According to r2SCAN+rVV10//rev-vdW-DF2, a (1 0 0) slab of PtAl2 (platinum dialuminide) (space group Fm-3m) (outer planes as cut: Pt/Al2/Pt/Al2 at depths of 0.0/1.5/3.0/4.4 Å) (remark: not checked against measurements) has a work function of 4.43 eV.

At the r2SCAN+rVV10//rev-vdW-DF2 level, a (1 0 0) slab of Ni2Si (dinickel silicide) (space group Pnma) (outer planes as cut: Si/Si/Ni/Ni at depths of 0.0/0.4/0.6/1.2 Å, axes: 5.0 × 3.7 × 7.0 Å) (remark: not checked against measurements) shows a work function of 4.86 eV. In the lab, Ni2Si (Pnma) shows a work function of 4.94 eV.

According to LDA on rescaled PBEsol geometries, the (3 2 -1) facet of Ta (tantalum) (space group Im-3m) (unreconstructed (110) vicinal) (remark: not checked against measurements) has a work function of 4.41 eV.

According to rev-vdW-DF2, the (210) surface of PdAl (space group P213) (outer planes as cut: Pd/Al/Al/Pd at depths of 0.0/0.1/0.2/0.3 Å) (remark: not checked against measurements) has a work function of 4.54 eV.

At the RPBE//rev-vdW-DF2 level, a (1 0 0) slab of MoSi2 (molybdenum disilicide) (space group I4/mmm) (axes: 3.2 × 3.2 × 7.9 Å) (remark: not checked against measurements) shows a work function of 4.66 eV. As measured, MoSi2 (I4/mmm) has a work function of 4.73 eV.

According to rev-vdW-DF2, a (1 3 0) slab of ZrSi2 (zirconium disilicide) (space group Cmcm) (outer planes as cut: Zr/Si/Si/Zr at depths of 0.0/0.1/1.0/1.1 Å, axes: 3.7 × 14.8 × 3.7 Å) (remark: not checked against measurements) has a work function of 3.59 eV. Measurements on ZrSi2 (Cmcm) find a work function of 3.95 eV.

According to rev-vdW-DF2, a (1 0 1) slab of HfSi (hafnium monosilicide) (space group Pnma) (outer planes as cut: Hf/Si/Si/Si at depths of 0.0/0.1/0.4/1.2 Å, axes: 6.9 × 3.8 × 5.2 Å) (remark: not checked against measurements) has a work function of 4.29 eV.

At the r2SCAN+rVV10//rev-vdW-DF2 level, a (10-11) slab of NbSi2 (niobium disilicide) (space group P6_422) (outer planes as cut: Si/Si/Si/Si at depths of 0.0/0.6/0.7/1.3 Å) (remark: not checked against measurements) shows a work function of 5.10 eV. Experimentally, NbSi2 (P6222) has a work function of 4.18 eV (298 K).

At the DFT-r2SCAN level, the (210) surface of Al (space group Fm-3m) (16.1 Å slab, relaxed in the 1×1 cell, cut between atomic planes 0.89 Å apart) shows a work function of 4.31 eV. Measurements on Al (Fm-3m) find a work function of 4.25 eV.

At the RPBE on rescaled PBEsol geometries level, a (4 0 1) slab of Rh (rhodium) (space group Fm-3m) (unreconstructed (100) vicinal) (remark: not checked against measurements) shows a work function of 4.62 eV. As measured, Rh (Fm-3m) has a work function of 4.65 eV.

At the RPBE//rev-vdW-DF2 level, a (1 0 1) slab of VAl3 (vanadium trialuminide) (space group I4/mmm) (outer planes as cut: Al/Al/Al/V at depths of 0.0/0.9/1.7/2.6 Å, axes: 3.8 × 3.8 × 8.3 Å) (remark: not checked against measurements) shows a work function of 4.51 eV.

According to r2SCAN+rVV10 on rescaled PBEsol geometries, a (6 5 0) slab of Ag (silver) (space group Fm-3m) (unreconstructed (110) vicinal) (remark: not checked against measurements) has a work function of 4.15 eV. When Ag (Fm-3m) is measured, the work function is 4.7 eV (photoelectric).

According to LDA on rescaled PBEsol geometries, the (7 -1 1) facet of TiN (titanium nitride) (space group Fm-3m) (vicinal of (100), no reconstruction, lowest-energy step termination at mid-range μ in PBEsol, lowest CN = 3 (N), N step excess of +0.5 atoms per period over bulk and terrace contributions) (remark: not checked against measurements) has a work function of 3.99 eV.

According to DFT-PBEsol, the (430) surface of NiAl (space group Pm-3m) (unreconstructed, vicinal to (110), lowest-energy edge termination in PBEsol at midway chemical potentials, whose least coordinated atom is Al with 8 neighbours, with 0.5 more Al atoms per period than the crystal and its terraces would have) (remark: not checked against measurements) has a work function of 4.58 eV. In experiments on NiAl (CsCl structure (B2), Pm-3m), the work function is 4.81 eV ((110) face, photoemission low-energy cutoff).

According to RPBE//rev-vdW-DF2, a (10-11) slab of TaSi2 (tantalum disilicide) (space group P6_422) (outer planes as cut: TaSi/Si/Si/Si at depths of 0.0/0.5/1.1/1.2 Å) (remark: not checked against measurements) has a work function of 3.93 eV. When TaSi2 (P6222) is measured, the work function is 4.71 eV (298 K).

According to r2SCAN on r2SCAN+rVV10 geometries, bare tetragonal W2N(001), of the β-Mo2N type (remark: the surface is metastable, as it has a lower form) has a work function of 3.78 eV.

According to RPBE on rescaled PBEsol geometries, the (3 3 -2) surface of WSi2 (C11b structure, unreconstructed, vicinal to (110), second lowest-energy edge termination in PBEsol at midway chemical potentials, whose least coordinated atom is Si with 5 neighbours, stoichiometric) (remark: not checked against measurements) has a work function of 4.34 eV.

At the RPBE on rescaled PBEsol geometries level, a (01-16) slab of Ru (ruthenium) (space group P6_3/mmc) (unreconstructed (0001) vicinal) (remark: not checked against measurements) shows a work function of 4.46 eV. In experiments on Ru (hcp, P63/mmc), the work function is 4.71 eV (298 K).

According to optB88-vdW//rev-vdW-DF2, a (2 0 1) slab of IrSi (iridium monosilicide) (space group Pnma) (outer planes as cut: IrSi/Ir/Si/Si at depths of 0.0/0.2/0.6/0.9 Å, axes: 5.6 × 3.3 × 6.3 Å) (remark: not checked against measurements) has a work function of 4.94 eV. Experimentally, IrSi (Pnma) has a work function of 5.08 eV (photoemission in UHV).

According to LDA on rescaled PBEsol geometries, the (110) surface of NiSi2 (fluorite structure, unreconstructed, terrace ending in a whole Si-Ni-Si layer, vicinal to (111), third lowest-energy edge termination in PBEsol at midway chemical potentials, whose least coordinated atom is Si with 3 neighbours, with 1 more Si atom per period than the crystal and its terraces would have) (remark: not checked against measurements) has a work function of 5.04 eV.

According to r2SCAN+rVV10 on rescaled PBEsol geometries, a (3 0 1) slab of RuAl (ruthenium aluminide) (space group Pm-3m) (unreconstructed, vicinal to Al-ended (100), second lowest-energy edge termination in PBEsol at midway chemical potentials, whose least coordinated atom is Al with 8 neighbours, with 0.5 fewer Al atoms per period than the crystal and its terraces would have) (remark: not checked against measurements) has a work function of 4.08 eV.

According to r2SCAN+rVV10, the (211) surface of Mo (remark: the slab's magnetism may be an artefact) has a work function of 4.17 eV.

At the r2SCAN+rVV10//rev-vdW-DF2 level, the (210) surface of Al3Sc (space group Pm-3m) (outer planes as cut: AlSc/Al2/AlSc/Al2 at depths of 0.0/0.9/1.8/2.7 Å) (remark: not checked against measurements) shows a work function of 3.22 eV.

At the r2SCAN on r2SCAN+rVV10 geometries level, bare Ir(111) shows a work function of 5.56 eV.

At the optB88-vdW//rev-vdW-DF2 level, a (2 1 0) slab of Mo3Si (trimolybdenum silicide) (space group Pm-3n) (outer planes as cut: Si/Mo/Mo4Si/Mo at depths of 0.0/0.5/1.1/1.6 Å) (remark: not checked against measurements) shows a work function of 4.69 eV.

At the r2SCAN+rVV10//rev-vdW-DF2 level, a (0 0 1) slab of Al3Ti (titanium trialuminide) (space group I4/mmm) (outer planes as cut: AlTi/Al2/AlTi/Al2 at depths of 0.0/2.2/4.3/6.5 Å, axes: 3.8 × 3.8 × 8.6 Å) (remark: not checked against measurements) shows a work function of 4.17 eV.

According to RPBE, Cu(111) with a 1 ML pseudomorphic Zn cap (remark: the added element's arrangement is assumed) has a work function of 4.29 eV.

According to optB88-vdW//rev-vdW-DF2, a (10-11) slab of Al3Ni2 (space group P-3m1) (outer planes as cut: Al/Al2/Ni/Ni at depths of 0.0/0.1/1.4/1.5 Å, axes: 4.0 × 4.0 × 4.9 Å) (remark: not checked against measurements) has a work function of 3.86 eV.

According to DFT-PBEsol, W(110) surface alloy with 25 at.% Au in the outermost layer (remark: the added element's arrangement is assumed) has a work function of 5.01 eV.

According to RPBE//rev-vdW-DF2, a (1 1 0) slab of RuSi (ruthenium monosilicide) (space group Pm-3m) (remark: not checked against measurements) has a work function of 4.80 eV.

At the rev-vdW-DF2 level, a (1 1 1) slab of CuAl2 (copper dialuminide) (space group I4/mcm) (outer planes as cut: Al/Al2/Al/Cu2 at depths of 0.0/0.6/1.2/1.4 Å, axes: 6.0 × 6.0 × 4.9 Å) (remark: not checked against measurements) shows a work function of 4.32 eV.

According to optB88-vdW//rev-vdW-DF2, a (1 1 1) slab of AlCu (space group C2/m) (outer planes as cut: Cu/Al/Al/Cu2 at depths of 0.0/0.7/0.8/1.1 Å, axes: 12.1 × 4.1 × 6.9 Å) (remark: not checked against measurements) has a work function of 4.58 eV.